crystal; space group; case; functional; result; lab value
Sc4InN5; C2/m; -; PBE; "lowest zone-centre optic mode frequency (negative when imaginary) 123.2 cm^-1; orientationally averaged electronic relative permittivity ε_r,∞ 9.875; long-wavelength index of refraction (isotropic average) 3.143"; -
SiO2; Ima2; under biaxial strain of -3.6% in the (001) plane; PBE; calculated lowest direct bandgap 5.941 eV; unstrained SiO2 (P42/mnm): optical gap 8.75 eV (single crystal, 290 K, optical absorption threshold)
ZrTiO4; I-4m2; -; LDA; formation energy -3.58 eV/atom; ZrTiO4 (Pbcn): formation enthalpy -2024.1 kJ/mol, or -3.4964 eV/atom (298 K)
Au3Cu3Sn2; P-6m2; -; PET-OMat-S (machine-learned potential); atomic volume 17.5 Å³/atom; -
InAl5N6; R32; -; PET-OMAD-S+D3(BJ) (machine-learned potential); atomic volume 10.4 Å³/atom; -
moncheite (PtTe2); -; -; vdW-DF-C09; bulk modulus B_0 61 GPa; -
TaW; Cmmm; -; PBEsol; longest Ta–X distance (X = first-shell neighbor) 2.792 Å; -
Au2AlSn; P-6m2; -; LDA; "electronic density of states near the Fermi level (within about 0.2 eV) 0.273 states/eV per atom; average band velocity magnitude at E_F 11.20 10⁵ m/s"; -
LiAgClBr; P4/mmm; under biaxial strain of -2.4% in the (100) plane; PBEsol; "elastic strain energy 4.658 meV/atom; mean biaxial stress (tension positive) -1.494 GPa"; -
GaScBN3; P3m1; -; PBE; effective mass of electrons 0.94 m₀; -
Pb3Ge5; P3m1; -; PET-OMat-S (machine-learned potential); elastic stiffness coefficient c44 15.71 GPa; -
Pt4Ni4Ge3Sn5; Pm; -; revTPSS; electronic density of states near the Fermi level (within about 0.4 eV) 0.434 states/eV per atom; -